According to HSE, orthorhombic MoPt2 (space group Immm, #71) (+0.8% equibiaxial strain in (100)) (remark: without LO-TO splitting) has a highest zone-center phonon frequency of 180 cm⁻¹.
According to SevenNet-l3i5+D3(BJ) (machine-learned potential), Ag2CdSiSe4 (space group I-42m) (+1% uniaxial strain along [001], other dimensions held) (remark: without LO-TO splitting) has a highest zone-center phonon frequency of 405 cm⁻¹.
According to PET-MAD-S 1.6+D3(BJ) (machine-learned potential), Sc4In2GaN7 (space group R3m) (remark: without LO-TO splitting) has a highest zone-center phonon frequency of 683 cm⁻¹.
At the HSE level, tetragonal SnMo2CGe2 (space group I-4m2, #119) (remark: without LO-TO splitting) shows a highest zone-center phonon frequency of 658 cm⁻¹.
According to GGA-PBEsol, orthorhombic TaNbV2O10 (space group Amm2, #38) (remark: without LO-TO splitting) has a highest zone-center phonon frequency of 984 cm⁻¹.
According to r2SCAN+D3(BJ), orthorhombic CN2OS2 (space group P212121, #19) (remark: without LO-TO splitting) has a highest zone-center phonon frequency of 2219 cm⁻¹.
According to PET-OMAD-S (machine-learned potential), AlB2-type NbB2 (space group P6/mmm) (-1.6% biaxial strain in the (10-10) plane) (remark: without LO-TO splitting) has a highest zone-center phonon frequency of 812 cm⁻¹.
In the lab, CsO (Immm) shows a highest zone-centre phonon of 742 cm⁻¹ (by Raman scattering). According to GAM, orthorhombic CsO (cesium peroxide) (space group Cmce, #64) (remark: without LO-TO splitting) has a highest zone-center phonon frequency of 758 cm⁻¹.
In experiments on MgTe (phase not stated), the zone-centre TO phonon is 235 cm⁻¹ (300 K, Raman spectroscopy). According to r²SCAN, MgTe (space group F-43m) (remark: without LO-TO splitting) has a highest zone-center phonon frequency of 239 cm⁻¹.
According to GGA-PBEsol, cubic LuCu4In (space group F-43m, #216) (+2.4% equibiaxial strain in (001)) (remark: without LO-TO splitting) has a highest zone-center phonon frequency of 275 cm⁻¹.
According to PET-OMAD-S (machine-learned potential), rhombohedral V2CO (space group R3m, #160) (remark: without LO-TO splitting) has a highest zone-center phonon frequency of 746 cm⁻¹.
At the rev-vdW-DF2 level, tetragonal Ti2Ge (space group I4/mcm, #140) (same cell size and shape as Hf2Ge) (remark: without LO-TO splitting) shows a highest zone-center phonon frequency of 247 cm⁻¹.